DFT results

With PBEsol, we obtain for Li4W5Ta [Cmmm, no. 65] a cell volume per atom of 15.7 Å³/atom.
With r²SCAN+rVV10, we obtain for In4Ag2Y [P4/mmm, no. 123] a cell volume per atom of 22.8 Å³/atom.
In the lab, CdS (F-43m) shows a volume of 24.81 Å³/atom (diffraction). Calculations on zinc-blende cadmium sulfide [F-43m, no. 216] with r²SCAN yield a cell volume per atom of 25.4 Å³/atom.
Calculations on MgTi2O4 [Fd-3m] (+1% biaxial strain in the (110) plane) with PET-OMat-S (machine-learned potential) yield a cell volume per atom of 11.3 Å³/atom.
With PET-OMat-S (machine-learned potential), we obtain for Y3AsTe2 [P-3m1, no. 164] a cell volume per atom of 27.8 Å³/atom.
With PBEsol, we obtain for ZnPb3STe2Se [Pm, no. 6] a cell volume per atom of 29.6 Å³/atom.
Experimentally, HfNiSn (F-43m) has a volume of 18.77 Å³/atom (diffraction). Calculations on HfNiSn [P63/mmc] with PET-OMat-S (machine-learned potential) yield a cell volume per atom of 17.6 Å³/atom.
Calculations on Y4HfZrN6 [C2/m] with r²SCAN+SOC yield a cell volume per atom of 13.5 Å³/atom.